Task: estimate the HSE06@PBE result for carbon at the nitrogen position (site 4 of 4) in α-Si3N4 (sublattice concentration 1/16).
Answer: computed widest gap near the Fermi level 3.115 eV, computed gap between filled and empty levels 2.553 eV, net spin moment of the cell 1 μB and largest spin moment on one atom 0.231 μB
In experiments on undoped Si3N4 (P31c), the optical gap is 5.6 eV (powder, diffuse reflectance edge).